Calculated properties

Crystal & Space group & System & Method & Calculated E$_{g}$ [eV] & measured \\
\hline
ordered Cd$_{0.25}$Zn$_{0.75}$O & P-4m2 & - & PBE0 & 2.48 & Cd0.25Zn0.75O (alloy, P63mc): band gap 2.46 eV (film, near-band-edge luminescence) \\
WTiMo2Te8 & Pmm2 & 1 GPa & rVV10 & 0.00 & - \\
NaScOsH$_{6}$ & F-43m & using the NaLaOsH$_{6}$ cell parameters & DFT-HSE06 & 3.28 & - \\
ordered Ga$_{0.8}$Al$_{0.2}$N & I-4 & - & DSH+SOC & 4.03 & Ga0.8Al0.2N (alloy, P63mc): optical gap 3.88 eV (film, n-type, on sapphire, from transmission cut-off near 320 nm, nominal composition, optical transmission) \\
CrRh$_{2}$Sn & I4/mmm & +2% axial strain in the [110] direction & DFT-r2SCAN & 0.00 & - \\
Al$_{3}$NPAs & P3m1 & under 8 GPa & WC & 0.00 & - \\
CoNiB$_{2}$ & Amm2 & under 4 GPa & BEEF-vdW & 0.00 & - \\
ZrNiZnAl & P-6m2 & - & HSEsol & 0.00 & - \\